With DFT-PBEsol, we obtain for Sc2Te3 in I41md (remark: doubtful) an electron effective mass m* of 1.66 m_0.
With M08-SO, we obtain for silicon diselenide (SiSe₂) in Ibam, no. 72 a theoretical band gap of 5.08 eV. Experimentally, SiSe2 (phase not stated) has a band gap of 2.4 eV.
With DFT-HSE06, we obtain for Pd3Cu2 in R-3m a cell volume per atom of 13.9 A^3/atom.
Calculations on YSi₃ in Cmcm, no. 63 with DFT-PBEsol yield a cell volume per atom of 18.4 A^3/atom.
With DFT-r2SCAN, we obtain for CuCd5 in P4/mmm a cell volume per atom of 19.8 A^3/atom.
With DFT-PBEsol, we obtain for Al₄Co₆NiFe in Pmmm, no. 47 (2:2 superlattice) an avg. distance from Ni to its 8 NNs of 2.402 Å.
Calculations on BaCdSb2 in P4/nmm with PBEsol+D3(BJ) yield an E_form of -0.66 eV atom⁻¹.
With DFT-PBEsol, we obtain for Ti₃Si in Pmmn, no. 59 (remark: doubtful: the average over energy may be far from the value at the Fermi level itself, and can even change the other way) a mean density of states in a window of roughly ±0.4 eV centred on EF of 0.920 states/eV per atom.
With DFT-HSE06, we obtain for Al₂InGd in P4/mmm, no. 123 a theoretical band gap of 0.00 eV.
Calculations on VPd2 in Immm with PBEsol+DMFT yield a maximum long-time d-shell magnetic moment in the paramagnetic phase of 0.637 μB, a max. d-shell μ_inst of 2.100 μB and a quasiparticle mass enhancement factor m*/mb of 1.492.
With DFT-PBEsol, we obtain for yttrium nickel borocarbide (YNi₂B₂C) in I4/mmm, no. 139 a cell volume per atom of 10.6 A^3/atom.
Calculations on Pt₃Co₃Ru₂Nb₄ in R3̄m, no. 166 (2:2 superlattice) with DFT-PBEsol yield a crystal density of 12.62 g cm⁻³, an average nearest-neighbor distance ⟨dNN⟩ of 2.568 Å, a length of lattice vector a of 4.994 Å, a c of 48.84 Å, an avg. distance from Co to its 6 NNs of 2.460 Å and an avg. distance from Pt to its 6 NNs of 2.533 Å.
Calculations on ZnPdPtSc in I4̄m2, no. 119 with DFT-PBEsol yield a mean density of states in a window of roughly ±0.4 eV centred on EF of 0.373 states/eV per atom.
Calculations on ordered SrPt₂Sn₀.₅Ge₀.₅Si in P4̄m2, no. 115 (1:1 superlattice) with vdW-DF-cx (remark: doubtful: it includes the strain energy of another functional's geometry) yield an E_form of -0.87 eV atom⁻¹.
With DFT-r2SCAN, we obtain for SrCuO2 in Cmcm a length of lattice vector a of 3.595 Å, a lattice constant b of 16.15 Å, a c of 3.927 Å, a crystal density of 5.336 g cm⁻³, an average nearest-neighbor distance ⟨dNN⟩ of 2.036 Å and an avg. distance from Cu to its 4 NNs of 1.927 Å. Experimentally, it has a = 3.577, b = 16.342, c = 3.918 Å (orthorhombic zigzag-chain, single crystal, Cmcm setting, on the paper's own axes) and a density of 5.32 g/cm³ (single crystal, X-ray density).
With DFT-PBEsol, we obtain for SnGeS4 in P2221 (2 + 2 superlattice) (remark: doubtful) a direction-averaged hole mass mh (harmonic mean) of 0.588 m_0.